Crystal & Method & Calculated min. direct gap [eV] & Calculated band gap with SOC [eV] & D$_{calc}$ [g cm⁻³] & Energy relative to competing phases [meV per atom] & lab value \\
\hline
CaFe2O4-type strontium indium oxide & HSE06 & 3.57 & 3.51 & 6.83 & -46 & band gap = 3.6 eV (tunnel structure), band gap = 3.8 eV (orthorhombic, powder, UV-vis diffuse reflectance) \\